First-principles data

PET-OMAD-S (machine-learned potential) run on As6 Bi1 Mg12 P1 (space group R3̄m) (remark: doubtful: the cell and its end members may not have kept one structure) finished: E_mix (ref. Mg₆As₃P and Mg₆As₃Bi, both R3̄m) = 12.02 meV per atom
RPBE+D3 run on Al1 Cu1(110) (space group P4/mmm), 7.9 Å film finished: computed Eg = 0.00 eV; vs experiment: bulk Al1 Cu1 (body-centered orthorhombic): band gap 0 eV (metallic, no gap)
DFT-PBE run on TiSi2-type titanium digermanide(100), 6.2 Å film finished: work function Φ = 3.85 eV
DFT-PBE run on ordered Cs₀.₅K₀.₅Br, film, in (112̄0) orientation,, about 7 Å thick, with Na for the outermost Cs finished: EA = 2.24 eV
MACE-MPA-0 (machine-learned potential) run on ditantalum carbide (Ta₂C) (space group P3̄1m) finished: isotropic shear modulus μ (Hill approximation) = 117.8 GPa, VRH Young's modulus = 312.0 GPa, elastic stiffness c11 = 456.1 GPa, elastic stiffness c12 = 217.1 GPa, elastic stiffness c13 = 216.1 GPa, elastic stiffness c33 = 449.9 GPa
DFT-PBE run on ordered Hf₀.₅Ti₀.₅O₂(001) (space group P2/c), 10.2 Å film finished: EA = 3.95 eV
optB88-vdW run on 1T-tantalum disulphide (space group P3̄m1), two-dimensional crystal, 1 layer finished: cleavage energy Ecl = 0.49 J/m2
PBEsol+D3(BJ) run on Cd3 Cl4 F2 (space group I4/mmm) finished: atomic volume = 26.3 Å³/atom
DFT-PBEsol run on HfZrPdPtSi2 (space group Pmc21) finished: formation energy from the elements = -1.14 eV/atom
DFT (LDA) run on thallium bismuth disulfide (TlBiS₂) (space group R3̄m), point defect P_S, under +1.5% of biaxial strain in the (0001) plane, 12.5% P (remark: doubtful: it relaxed to a cell whose proportions differ from the given one's by over 8%) finished: total magnetization of the cell = 0.000 μB, highest spin moment of any atom = 0.000 μB
DFT-PBEsol run on Ga1 In5 Se2 Te4, two-dimensional crystal finished: E_mix (reference: In₅GaSe₆ and In₅GaTe₆ sheets of the same type) = 3.356 meV per atom
DFT-PBEsol run on B2 ScRu, point defect Zr_Sc, 25% Zr finished: density of states within about 0.4 eV of the Fermi energy = 0.657 states/eV per atom
DFT-PBEsol run on Cu1 Zn1 (space group P4/mmm) finished: density of states within about 0.4 eV of the Fermi energy = 0.253 states/eV per atom
DFT-PBE run on wurtzite zinc monosulfide, point defect Fe_Zn, 12.5% Fe finished: total magnetization of the cell = 4 μB, highest spin moment of any atom = 3.282 μB
DFT-PBE run on Cs1 H4 O8 P2 Rb1 (space group Pm) (remark: doubtful: the cell and its end members may not have kept one structure) finished: E_mix (ref. CsH₂PO₄ and RbH₂PO₄, both P21/m) = 1.764 meV per atom
DFT-r2SCAN run on ordered W₀.₂₅Mo₀.₇₅Se₂ (space group Pmm2), point defect Ta_Mo (site 1 of 3), 1 in 6 (remark: doubtful: it includes the strain energy of another functional's geometry) finished: energy of substitution = -0.38 eV
DFT-r2SCAN run on Al1 As3 Ga2 (space group P2₁), point defect S_As (next to 3 Al and 1 Ga), 1 in 12 finished: unit cell dimension a = 4.049 angstrom, lattice constant b = 6.542 angstrom, c = 10.51 angstrom, ⟨d⟩ from the doped site to its 4 NNs = 2.471 angstrom, relative change in volume per atom = -0.097 %
DFT-PBE run on Si2 Sr1 Zn2 (space group Imm2) finished: atomic volume = 19.6 Å³/atom
DFT-PBE run on Al2 As1 Ga1 P2(010) (space group Imm2), 17.6 Å film finished: EA = 4.40 eV
SevenNet-l3i5 (machine-learned potential) run on Hf1 Pt1 Si1 (space group Pnma), point defect Co_Pt, 1 in 8 finished: energy of substitution = 0.72 eV
DFT-PBE run on epsilon-Fe2N-type tungsten hemicarbide, point defect F_C (site 2 of 2), 1 in 9 finished: density of states within about 0.4 eV of the Fermi energy = 0.501 states/eV per atom
PET-OMAD-S (machine-learned potential) run on Pb2 Pd1 (space group I4/mcm), point defect V_Pd[0], 24-atom cell, Pb-rich finished: defect formation enthalpy ΔHf = 0.04 eV
SevenNet-0 (machine-learned potential) run on Co6 Mo1 Ti1 (space group P6̄m2), point defect Hᵢ[0], 24-atom cell, from the pure elements finished: defect formation enthalpy ΔHf = 0.28 eV
DFT-PBEsol run on Mg1 O3 Zn2 (space group Imm2) finished: computed minimum direct energy gap = 1.396 eV; vs experiment: Mg1 O3 Zn2 (alloy, P63mc): band gap 3.99 eV (film, optical transmission)